{"formula": "Al4PAs2Sb", "sg": "P-4m2", "xc": "r2SCAN0", "computed smallest direct gap [eV]": 2.478}
{"formula": "Cs2LiScCl6", "sg": "Fm-3m", "xc": "HSE06", "computed smallest direct gap [eV]": 5.435}
{"formula": "BeZnGe2N4", "sg": "I-4", "case": "at 3 GPa", "xc": "HISS+SOC", "computed smallest direct gap [eV]": 4.816}
{"formula": "BiNO2F6", "sg": "Cmmm", "case": "at 6 GPa", "xc": "rVV10", "remark": "doubtful: it relaxed to a cell whose proportions differ from the given one's by over 8%", "computed smallest direct gap [eV]": 2.538}
{"formula": "Ag2HgGeS4", "sg": "I-42m", "xc": "r2SCAN", "computed smallest direct gap [eV]": 0.547}
{"formula": "Zn2GeTe4", "sg": "I-42m", "case": "-1.5% uniaxial strain along [100]", "xc": "r2SCAN", "computed smallest direct gap [eV]": 1.235}
{"formula": "MgB2SeS3", "sg": "Cm", "case": "+1.5% biaxial strain in the (100) plane", "xc": "HSE06", "computed smallest direct gap [eV]": 3.158, "energy relative to the unstrained cell [meV/atom]": 2.966, "mean in-plane stress, positive in tension [GPa]": 1.710}
{"formula": "Pb3Ge2S3Se2", "sg": "R3m", "case": "on the lattice of Pb3Sn2S3Se2", "xc": "r2SCANh+SOC", "remark": "doubtful: the cells may differ in a second way, such as a distortion that only some of them made, so their differences needn't come from the stated change", "computed smallest direct gap [eV]": 1.096}
{"formula": "Al6P3As2Sb", "sg": "Pmm2", "case": "on the lattice of Ga6P3As2Sb", "xc": "HSE06", "computed smallest direct gap [eV]": 1.608}
{"formula": "Cu2HgSiSTe2Se", "sg": "Cm", "xc": "HSE06", "computed smallest direct gap [eV]": 1.125}
{"formula": "Pb3PtS7Te", "sg": "R3m", "case": "on the lattice of Sn3PtS7Te", "xc": "HSE06", "computed smallest direct gap [eV]": 0.484}
{"formula": "ZnGaAlSeTe3", "sg": "P1", "xc": "HSE12", "computed smallest direct gap [eV]": 2.709, "hole mass (harmonic mean over directions) [m_e]": 0.320, "shear modulus (Hill average) [GPa]": 22.51, "Young's modulus (Hill average) [GPa]": 55.68, "Poisson's ratio (Hill average)": 0.237, "longitudinal speed of sound in a polycrystal [km/s]": 3.592}
{"formula": "Mg3AlGaSe6", "sg": "R3m", "xc": "HISS+SOC", "computed smallest direct gap [eV]": 0.717}
{"formula": "HfPb2GeO8", "sg": "Cmmm", "xc": "HSE06", "computed smallest direct gap [eV]": 1.950}
{"formula": "Al2Se5", "sg": "I4/m", "xc": "PBEsol", "computed smallest direct gap [eV]": 1.855}
{"formula": "Be3Zn2SeTe4", "sg": "R3m", "xc": "r2SCANh", "computed smallest direct gap [eV]": 2.283}
{"formula": "Mg2SiS4", "sg": "Fd-3m", "xc": "HSE06", "computed smallest direct gap [eV]": 2.239}
{"formula": "wurtz-stannite Ag2CdSiS4", "case": "+2.4% biaxial strain in the (010) plane, other dimensions held", "xc": "DD-PBE0", "computed smallest direct gap [eV]": 2.243, "measured": "unstrained Ag2CdSiS4 (Pmn21): band gap 2.56 eV (powder, diffuse reflectance)"}
{"formula": "GaTaO4", "sg": "Cmmm", "xc": "GW (G0W0 from PBE)", "computed smallest direct gap [eV]": 3.461}
{"formula": "cubic BAs", "sg": "F-43m", "case": "-1% uniaxial strain along [001]", "xc": "WC", "computed smallest direct gap [eV]": 3.151, "measured": "unstrained BAs (F-43m): smallest direct gap 4.12 eV (298 K, ellipsometry)"}
{"formula": "CoIr3Sb4Te4", "sg": "R3", "case": "-1.2% biaxial strain in the (0001) plane", "xc": "HSE03", "computed smallest direct gap [eV]": 1.217}
{"formula": "KRbIn2As2O", "sg": "Cm", "xc": "r2SCANh", "computed smallest direct gap [eV]": 1.714}
{"formula": "ordered AlP0.25As0.25Sb0.5", "sg": "R3m", "case": "+1.2% shear strain between [1-100] and [11-20]", "xc": "HSE06", "computed smallest direct gap [eV]": 1.165, "energy relative to the unstrained cell [meV/atom]": 0.474, "shear stress [GPa]": 0.499}
{"formula": "NaBZrO4", "sg": "I-4", "xc": "HSE06", "computed smallest direct gap [eV]": 6.007}
{"formula": "NaTe", "sg": "P63/mmc", "case": "on the lattice of NaSe", "xc": "HSE06", "computed smallest direct gap [eV]": 0.967}
{"formula": "NaAg2InCl6", "sg": "R3", "case": "-4.5% biaxial strain in the (0001) plane, other dimensions held", "xc": "r2SCAN", "computed smallest direct gap [eV]": 2.530}
{"formula": "LiYTe2", "sg": "I41/amd", "xc": "LAK", "computed smallest direct gap [eV]": 1.417}
{"formula": "B2NP", "sg": "Pmn21", "case": "+1.8% shear strain between [100] and [010]", "xc": "GFN1-xTB (tight binding)", "computed smallest direct gap [eV]": 2.095}
{"formula": "ordered Mg0.875Cd0.125O", "sg": "R-3m", "xc": "HSE06", "computed smallest direct gap [eV]": 4.104}
{"formula": "ordered Cd0.8Hg0.2Te", "sg": "Imm2", "xc": "GW (G0W0 from r2SCAN)", "computed smallest direct gap [eV]": 1.111, "measured": "Cd0.8Hg0.2Te (alloy, F-43m): band gap 1.05 eV (300 K, optical transmission)"}
{"formula": "CuInGeTe3Se", "sg": "P1", "xc": "DD-r2SCANH", "computed smallest direct gap [eV]": 1.093}
{"formula": "ordered AlP0.5Sb0.5", "sg": "Pmc21", "case": "+1% biaxial strain in the (001) plane", "xc": "HSE06", "computed smallest direct gap [eV]": 1.437}